Q: What does DFT-PBE give for ScNaInHg (P4/nmm)?
A: The volumetric mass density is 6.851 g/cm³, the average nearest-neighbor distance is 3.083 Å, the unit-cell edge length a is 5.033 Å, the lattice parameter c is 7.335 Å and the mean distance between the scandium site and the 14 closest atoms is 3.321 Å.

Q: What does PBE+D3(BJ) give for HfSeTe (P-6m2)?
A: The volumetric mass density is 8.070 g/cm³, the average nearest-neighbor distance is 2.788 Å, the unit-cell edge length a is 3.714 Å, the lattice parameter c is 13.26 Å and the mean distance between the hafnium site and the 6 closest atoms is 2.788 Å.

Q: What does rev-vdW-DF2 give for NiIBr (R3m)?
A: The volumetric mass density is 5.637 g/cm³, the average nearest-neighbor distance is 2.619 Å, the unit-cell edge length a is 3.798 Å, the lattice parameter c is 18.78 Å and the mean distance between the iodine site and the 3 closest atoms is 2.678 Å.

Task: estimate the DFT-PBE result for V2O5 (I4/mmm).
Answer: volumetric mass density 2.745 g/cm³, average nearest-neighbor distance 1.795 Å, unit-cell edge length a 4.991 Å, lattice parameter c 8.833 Å and mean distance between the vanadium site and the 5 closest atoms 1.809 Å
Experimentally, V2O5 (orthorhombic, Pmmn) has a density of 3.35 g/cm³ (theoretical density).

Task: estimate the DFT-PBE result for Pt2YKAs2 (Pmm2).
Answer: volumetric mass density 8.230 g/cm³, average nearest-neighbor distance 2.695 Å, unit-cell edge length a 4.202 Å, b-axis lattice constant 4.305 Å, lattice parameter c 7.450 Å and mean distance between the As site and its first-shell neighbors 2.450 Å

Task: estimate the DFT-PBEsol result for MgCo3O4 (Amm2) (remark: not the ground state).
Answer: volumetric mass density 4.652 g/cm³, average nearest-neighbor distance 1.913 Å, unit-cell edge length a 3.188 Å, b-axis lattice constant 7.702 Å, lattice parameter c 7.707 Å and mean distance between the cobalt site and the 4 closest atoms 1.943 Å

Task: estimate the DFT-PBE result for Mg2CaAs2 (P-3m1).
Answer: volumetric mass density 3.340 g/cm³, average nearest-neighbor distance 2.749 Å, unit-cell edge length a 4.378 Å, lattice parameter c 7.146 Å and mean distance between the arsenic site and the 7 closest atoms 2.859 Å
When Mg2CaAs2 (P-3m1) is measured, the density is 3.4 g/cm³ (Al2CaSi2 type, X-ray density) and a = 4.34, c = 7.13 Å (Al2CaSi2 type, X-ray diffraction).

Task: estimate the DFT-PBEsol result for CsCl-type ZnAu (-1.2% (001) biaxial strain).
Answer: volumetric mass density 14.27 g/cm³, average nearest-neighbor distance 2.707 Å, shortest center-to-vertex distance in the Zn coordination polyhedron 2.707 Å, maximum distance from Zn to its first-shell neighbors 2.707 Å and lattice strain perpendicular to the (001) planes 2.033 %

Q: What does DFT-PBEsol give for R8 Si (R-3)?
A: The volumetric mass density is 2.627 g/cm³, the average nearest-neighbor distance is 2.360 Å, the unit-cell edge length a is 9.368 Å, the lattice parameter c is 5.605 Å and the smallest separation between any silicon atom and another atom is 2.360 Å.
Measurements on Si (cubic, Fd-3m) find a density of 2.328 g/cm³ (300 K).

Q: What does DFT-PBEsol give for NbLaO4 (P-4m2)?
A: The volumetric mass density is 6.632 g/cm³, the average nearest-neighbor distance is 2.152 Å, the unit-cell edge length a is 3.606 Å, the lattice parameter c is 5.695 Å and the mean distance between the lanthanum site and the 4 closest atoms is 2.279 Å.
In experiments on NbLaO4 (monoclinic, C2/c), the density is 5.906 g/cm³ (powder, X-ray density, XRD unit cell).

Task: estimate the PBE+D3(BJ) result for ordered InTe0.5Se0.25S0.25 (P3m1) (remark: doubtful).
Answer: volumetric mass density 5.524 g/cm³

Q: What does DFT-PBEsol give for TaWN2 (P3m1)?
A: The volumetric mass density is 13.34 g/cm³, the average nearest-neighbor distance is 1.961 Å, the unit-cell edge length a is 3.030 Å, the lattice parameter c is 6.150 Å and the mean distance between the tantalum site and the 4 closest atoms is 2.047 Å.

Q: What does DFT-PBEsol give for Ti2HfC3 (I4/mmm)?
A: The volumetric mass density is 7.978 g/cm³, the average nearest-neighbor distance is 2.138 Å, the unit-cell edge length a is 3.129 Å, the lattice parameter c is 13.19 Å and the mean distance between the hafnium site and the 6 closest atoms is 2.227 Å.

Task: estimate the DFT-PBEsol result for CoPdFe2 (P3m1).
Answer: volumetric mass density 9.492 g/cm³, average nearest-neighbor distance 2.494 Å, unit-cell edge length a 2.602 Å, lattice parameter c 8.269 Å and mean distance between the cobalt site and the 12 closest atoms 2.563 Å

Q: What does DFT-PBEsol give for AgMo (P-6m2)?
A: The volumetric mass density is 10.68 g/cm³, the average nearest-neighbor distance is 2.739 Å, the unit-cell edge length a is 2.739 Å, the lattice parameter c is 4.879 Å and the mean distance between the silver site and the 12 closest atoms is 2.823 Å.

Q: What does DFT-PBE give for ZnPb3Te4 (R-3m)?
A: The volumetric mass density is 7.685 g/cm³, the average nearest-neighbor distance is 3.152 Å, the unit-cell edge length a is 4.491 Å, the lattice parameter c is 44.44 Å and the mean distance between the tellurium site and the 6 closest atoms is 3.191 Å.

Q: What does DFT (LDA) give for CsK2 (P63/mmc)?
A: The volumetric mass density is 1.558 g/cm³.

Task: estimate the DFT-PBEsol result for SnEuN2 (P3m1).
Answer: volumetric mass density 7.051 g/cm³, average nearest-neighbor distance 2.146 Å, unit-cell edge length a 3.704 Å, lattice parameter c 5.919 Å and mean distance between the Sn site and its first-shell neighbors 2.038 Å

Q: What does DFT-PBEsol give for SrMnO3 (I4/mcm)?
A: The volumetric mass density is 5.889 g/cm³, the average nearest-neighbor distance is 2.037 Å, the unit-cell edge length a is 5.335 Å, the lattice parameter c is 7.550 Å and the mean distance between the strontium site and the 8 closest atoms is 2.653 Å.

Q: What does DFT (r2SCAN) give for Al2RhRu (Fm-3m)?
A: The volumetric mass density is 8.126 g/cm³, the average nearest-neighbor distance is 2.577 Å, the unit-cell edge length a is 5.952 Å and the smallest separation between any rhodium atom and another atom is 2.577 Å.

Task: estimate the PBE+D3(BJ) result for VGaTe4 (P-6m2) (remark: doubtful: the cell's symmetry or starting geometry may have kept it from a lower structure).
Answer: volumetric mass density 6.975 g/cm³, average nearest-neighbor distance 2.766 Å, unit-cell edge length a 3.580 Å, lattice parameter c 13.54 Å and mean distance between the gallium site and the 6 closest atoms 2.840 Å

Q: What does DFT-PBEsol give for ordered Pd2Ge0.25Si0.75 (Pm)?
A: The volumetric mass density is 9.838 g/cm³, the average nearest-neighbor distance is 2.400 Å, the unit-cell edge length a is 6.262 Å, the b-axis lattice constant is 3.702 Å, the lattice parameter c is 7.342 Å and the conventional-cell β is 90.18 °.

Q: What does DFT-PBEsol give for Fe2ZrC (Fm-3m)?
A: The volumetric mass density is 8.197 g/cm³, the average nearest-neighbor distance is 2.418 Å, the unit-cell edge length a is 5.585 Å and the mean distance between the zirconium site and the 8 closest atoms is 2.418 Å.

Task: estimate the DFT-PBEsol result for B3BiAsSb (P3m1).
Answer: volumetric mass density 7.037 g/cm³, average nearest-neighbor distance 2.176 Å, unit-cell edge length a 3.652 Å, lattice parameter c 8.953 Å and mean distance between the bismuth site and the 4 closest atoms 2.300 Å

Task: estimate the DFT (LDA) result for ordered In0.2Ga0.8As (R3m).
Answer: volumetric mass density 5.508 g/cm³, average nearest-neighbor distance 2.443 Å, unit-cell edge length a 4.028 Å, lattice parameter c 49.45 Å and mean distance between the arsenic site and the 4 closest atoms 2.470 Å

Q: What does DFT-PBE give for monoclinic TaInO4?
A: The volumetric mass density is 7.979 g/cm³, the average nearest-neighbor distance is 1.979 Å, the unit-cell edge length a is 4.884 Å, the b-axis lattice constant is 5.876 Å, the lattice parameter c is 5.218 Å and the conventional-cell β is 91.36 °.
Experimentally, it has a = 4.829, b = 5.779, c = 5.159 Å (powder XRD, on the paper's own axes).

Task: estimate the DFT-PBEsol result for HfSr2GeO6 (Fm-3m).
Answer: volumetric mass density 7.095 g/cm³, average nearest-neighbor distance 2.089 Å, unit-cell edge length a 7.879 Å and mean distance between the hafnium site and the 6 closest atoms 2.043 Å

Task: estimate the DFT-PBEsol result for VSnN2F2 (Pm).
Answer: volumetric mass density 5.300 g/cm³, average nearest-neighbor distance 1.984 Å, unit-cell edge length a 4.773 Å, b-axis lattice constant 3.165 Å, lattice parameter c 4.887 Å and conventional-cell β 90.88 °

Task: estimate the DFT-PBEsol result for trigonal Mg3As2.
Answer: volumetric mass density 3.522 g/cm³, average nearest-neighbor distance 2.665 Å, unit-cell edge length a 4.260 Å, lattice parameter c 6.684 Å and mean distance between the arsenic site and the 7 closest atoms 2.753 Å
Measurements on it find a = 4.26, c = 6.738 Å (hexagonal high-temperature modification). Measurements on Mg3As2 (D5_3, Ia-3) find a density of 3.165 g/cm³.

Q: What does DFT-PBE give for TiIrSi2 (Pmn21)?
A: The volumetric mass density is 8.102 g/cm³, the average nearest-neighbor distance is 2.485 Å, the unit-cell edge length a is 3.489 Å, the b-axis lattice constant is 5.574 Å, the lattice parameter c is 6.244 Å and the mean distance between the titanium site and the 10 closest atoms is 2.705 Å.

Q: What does DFT-PBEsol give for WCdMg2Te6 (I4/m)?
A: The volumetric mass density is 6.275 g/cm³, the average nearest-neighbor distance is 2.797 Å, the unit-cell edge length a is 7.210 Å, the lattice parameter c is 11.31 Å and the smallest separation between any tungsten atom and another atom is 2.649 Å.

Q: What does DFT-PBE give for Ni2H (R-3m) (spins alternating (0001) planes)?
A: The volumetric mass density is 8.267 g/cm³ and the average nearest-neighbor distance is 1.831 Å.